DFT results

hybrid DFT (HSE06) gives orthorhombic KNaPdAs2 in Cmcm, No. 63 a theoretical bandgap of 1.3 eV. DFT-PBE gives tetragonal ruthenium dioxide in P42/mnm, No. 136 a theoretical bandgap of 0.0 eV. Experiment gives it a band gap of 0 eV (a metal, no gap). hybrid DFT (HSE06) gives cubic cobalt phosphosulfide in P213, No. 198 a theoretical bandgap of 2.1 eV. Measurements on CoPS (pyrite-type derivative, tetragonal) find a band gap of 0.4 eV (298 K). DFT (r2SCAN) predicts that rhombohedral Co9H in R-3m, No. 166 has a theoretical bandgap of 0.0 eV.